N12-SX run on MnFeS2 [No. 115] (remark: doubtful) finished: theoretical E_gap = 0.00 eV
DFT-HSE06 run on Cu3As [No. 182] finished: theoretical E_gap = 0.00 eV
HISS run on PbO [No. 87] (remark: doubtful: the k-points may have missed a band edge, or a crossing of bands) finished: theoretical E_gap = 2.41 eV; vs measured: PbO (phase not stated): band gap 2.8 eV
HSEsol run on NaTlSe2S [No. 8] finished: theoretical E_gap = 1.33 eV
HSE12s run on NaAg2AlF6 [No. 225] finished: theoretical E_gap = 4.93 eV
DD-r²SCANH run on Cu2Ga2STe3 [No. 5] finished: theoretical E_gap = 1.33 eV
HSE06+D3(BJ) run on SO2 [C2/c] (remark: doubtful: it relaxed to a cell whose proportions differ from the given one's by over 8%) finished: theoretical E_gap = 4.30 eV
WC run on ScZr2PdCu2Al3 [Amm2] finished: theoretical E_gap = 0.00 eV
DFT-HSE06 run on Lu4C3 [No. 220], at the lattice parameters of Sc4C3 finished: theoretical E_gap = 0.55 eV
DFT-HSE06 run on Al4N3As [No. 8] (remark: doubtful) finished: theoretical E_gap = 0.27 eV
PBEsol+D3(BJ) run on BaRaCaTeO6 [No. 216] finished: theoretical E_gap = 3.44 eV
M06-SX run on MgBiSe2Br [No. 12] finished: theoretical E_gap = 2.77 eV
DFT-HSE06 run on MgCu2GeSe3Te [No. 8], at the lattice parameters of MgCu2SiSe3Te finished: theoretical E_gap = 1.21 eV
PBEsol+DMFT run on TiIn [No. 123], at the lattice parameters of TiAl finished: theoretical E_gap = 0.00 eV
sX-LDA run on scheelite-type SrMoO4, (001) biaxial strain, ε∥ = +1.5%, ε⊥ = 0 finished: theoretical E_gap = 5.04 eV
PBEsol+SOC run on CaAuMnSi2 [I-4m2] finished: theoretical E_gap = 0.00 eV
DFT-HSE06 run on PbCdSn2Te4 [No. 10], -0.8% strain applied along the [001] axis finished: theoretical E_gap = 0.00 eV
DFT-r2SCAN run on tetragonal AgO finished: theoretical E_gap = 0.24 eV; vs measured: AgO (P21/c): band gap 1.1 eV (upper end of a quoted experimental range)
DFT (LDA) run on ZrCuGa [No. 216] finished: theoretical E_gap = 0.00 eV
rMS-RPBEl run on Mg2NiGa3 [Pmm2], on the lattice of Mg2PdGa3 finished: theoretical E_gap = 0.00 eV
DFT-HSE06 run on MgPt2Si2 [No. 12] finished: theoretical E_gap = 0.00 eV
DFT-HSE06 run on rutile GeO2 [No. 136], under +1.5% shear between [001] and [100] finished: theoretical E_gap = 3.85 eV; vs measured: unstrained GeO2 (rutile, P42/mnm): band gap 4.68 eV (10 K, optical absorption)
HSE12s run on Pd4InGaAl4 [No. 12] finished: theoretical E_gap = 0.00 eV
DSH run on Tl4H2SeSBr2 [No. 6] finished: theoretical E_gap = 2.78 eV
DFT-HSE06 run on Na2Li3InO4 [No. 5] finished: theoretical E_gap = 2.73 eV
optB88-vdW run on SrZnGa2O5 [No. 5] finished: theoretical E_gap = 1.54 eV
DFT-HSE06 run on Cs4Ag2TaNbSe8 [No. 22] finished: theoretical E_gap = 2.76 eV
DFT-HSE06 run on LiIrSe2 [No. 164] finished: theoretical E_gap = 1.68 eV
DFT-PBEsol run on zincblende CdSe [No. 216], ε_biax = -3% in the (110) plane finished: theoretical E_gap = 0.41 eV; vs measured: unstrained CdSe (zincblende, F-43m): band gap 1.7 eV (300 K)
DFT-HSE06 run on Cs2SeF2Cl4 [No. 139] finished: theoretical E_gap = 3.56 eV
DFT-PBEsol run on TiTaW2 [No. 216] finished: theoretical E_gap = 0.00 eV
DFT-HSE06 run on Hf2NbN2 [R3m] finished: theoretical E_gap = 0.00 eV